monoclinic Li<sub>2</sub>ZrO<sub>3</sub> / DFT-PBEsol (remark: without LO-TO splitting) / maximum zone-center phonon frequency (no LO-TO splitting) 723 cm-1
monoclinic Pt<sub>3</sub>CoSi<sub>4</sub> (space group #6) / DFT-PBEsol / average of the 10 shortest interatomic distances from the Co site 2.545 Å
orthorhombic FeNiB<sub>2</sub> (space group #38), (001) biaxial strain, ε<sub>∥</sub> = +2.4%, ε<sub>⊥</sub> = 0 / DFT-PBE / net magnetic moment μ 0.31 Bohr magnetons per atom
tetragonal SnMgO<sub>2</sub> (space group #99) / PBE+D3(BJ) (remark: doubtful) / direction-averaged hole mass m<sub>h</sub> (harmonic mean) 1.662 m₀
CdHgBr<sub>4</sub>, 2D slab, ΔL/L<sub>0</sub> = +3.2% along the in-plane direction orthogonal to a shortest lattice vector, other dimensions clamped / DFT-PBE / calculated electronic band gap 2.10 eV
tetragonal In<sub>3</sub>PAs<sub>2</sub> (space group #119) / PBE0 / calculated electronic band gap 1.35 eV; vs observed: In3PAs2 (alloy, F-43m): band gap 0.7 eV (0 K, transmission edge and photoluminescence)
rhombohedral Sb<sub>2</sub>CS (space group #160) / DFT-PBE / DOS near E<sub>F</sub> (about ±0.2 eV) 0.309 states/eV per atom / average Fermi velocity 7.353 10⁵ m/s
MoWS<sub>4</sub>, 2D slab, isotropic in-plane strain of +6% / DFT-PBEsol / valence band maximum below the vacuum level 5.56 eV
trigonal BaGaSnH (space group #156) / DFT (LDA) / calculated electronic band gap 0.34 eV
tetragonal FeCl<sub>2</sub> (space group #136), ε<sub>biax</sub> = -1.6% in the (001) plane / DFT-PBE (remark: not the ground state) / spin polarisation of the electronic states near the Fermi level -100 % / largest local magnetic moment (spin contribution) 3.490 μB / direction-averaged in-plane stress σ<sub>ip</sub> (positive for tension) -0.966 GPa; vs observed: unstrained FeCl2 (hexagonal, R-3m): ordered moment 4.4 μB (for Fe, neutron diffraction)
CdZnS2 (space group P3m1), -2.4% biaxial strain in the (0001) plane / Stillinger-Weber (force field) / atomic volume 21.5 Å³ per atom
tetragonal SnSiO<sub>4</sub> (space group #113) / rigid-ion Morse (force field) / atomic volume 10.1 Å³ per atom
hexagonal ZrCrN<sub>2</sub> (space group #174) / SevenNet-l3i5 (machine-learned potential) / incompressibility 230 GPa
rhombohedral Li<sub>2</sub>RhPtGa<sub>4</sub> (space group #166), ε<sub>biax</sub> = +1% in the (0001) plane / DFT-PBE / atomic volume 14.7 Å³ per atom
orthorhombic PdNiSi<sub>2</sub> (space group #31), [010] axis strained uniaxially by -4.5% / SevenNet-0 (machine-learned potential) (remark: doubtful: it relaxed to a cell whose proportions differ from the given one's by over 8%) / atomic volume 13.5 Å³ per atom
tetragonal Bi<sub>2</sub>MnAlO<sub>6</sub> (space group #123) / DFT (LDA) / formation enthalpy -2.02 eV/atom
cubic Hg<sub>2</sub>AuBi (space group #216) / DFT-PBE / DOS near E<sub>F</sub> (about ±0.2 eV) 0.548 states/eV per atom / average Fermi velocity 7.693 10⁵ m/s
rhombohedral Ag<sub>2</sub>TaNbO<sub>6</sub> (space group #146) / DFT-PBE / atomic volume 12.5 Å³ per atom
orthorhombic BaSrZr<sub>2</sub>O<sub>6</sub> (space group #38) / rigid-ion Morse (force field) (remark: doubtful) / elastic modulus C<sub>44</sub> 75.59 GPa / VRH Poisson's ratio 0.263 / longitudinal wave velocity of the polycrystalline aggregate 7.429 km s⁻¹ / transverse wave speed c<sub>T</sub> in a polycrystalline solid 4.211 km s⁻¹ / θ<sub>D</sub> from the mean sound velocity 570.6 K
orthorhombic NiSi (space group #59) / DFT-r2SCAN / distance from Si to its farthest first-shell neighbor 2.646 Å
trigonal Ca<sub>3</sub>NiTa<sub>2</sub>O<sub>9</sub> (space group #164) / PBE+U / largest local magnetic moment (spin contribution) 1.790 μB
tetragonal KInTe<sub>2</sub> (space group #140), ε<sub>biax</sub> = +1.5% in the (110) plane / DFT-PBE / direction-averaged hole mass m<sub>h</sub> (harmonic mean) 0.654 m₀ / ΔE vs. the undeformed cell 1.834 meV/atom / direction-averaged in-plane stress σ<sub>ip</sub> (positive for tension) 0.541 GPa
monoclinic Cd<sub>3</sub>In<sub>2</sub>GeO<sub>8</sub> (space group #8), ε<sub>biax</sub> = +1.5% in the (001) plane / SevenNet-0 (machine-learned potential) / ΔE vs. the undeformed cell 2.469 meV/atom / direction-averaged in-plane stress σ<sub>ip</sub> (positive for tension) 1.556 GPa
monoclinic W<sub>3</sub>Ta<sub>5</sub> (space group #10), under +3% shear between [001] and [010] / DFT-r2SCAN / DOS near E<sub>F</sub> (about ±0.2 eV) 0.740 states/eV per atom / ΔE vs. the undeformed cell 4.270 meV/atom / stress in shear 2.534 GPa
LaScO3 (space group P3m1) / WC / m<sub>e</sub>* 1.02 m₀
PbFI (space group P4/nmm) / HSE06@PBE / calculated electronic band gap 2.66 eV
orthorhombic Pb<sub>4</sub>Sn<sub>2</sub>Bi<sub>2</sub>O<sub>13</sub> (space group #44) / DFT-PBEsol / formation enthalpy -1.31 eV/atom
hexagonal MoSSe (space group #186) / GFN1-xTB (tight binding) (remark: doubtful: it relaxed to a cell whose proportions differ from the given one's by over 8%) / calculated electronic band gap 1.08 eV; vs observed: MoSSe (P3m1): band gap 1.96 eV (film, 1 layer, 13 K, scanning tunnelling spectroscopy)
K2Fe2V4O13 (space group C2/m) / DFT-r2SCAN / largest local magnetic moment (spin contribution) 4.040 μB
hexagonal LuIn<sub>2</sub>GaO<sub>6</sub> (space group #187) / DFT-PBEsol / calculated minimum direct energy gap 1.304 eV
HfTi2MoO8 (space group Cmmm) / DFT-PBEsol (remark: doubtful) / largest local magnetic moment (spin contribution) 1.288 μB
monoclinic Ir<sub>2</sub>CoNi<sub>5</sub>Si<sub>8</sub> (space group #6), [010] axis strained uniaxially by -1% / MACE-MPA-0 (machine-learned potential) / ΔE vs. the undeformed cell 0.221 meV/atom / uniaxial tensile stress (negative in compression) -0.557 GPa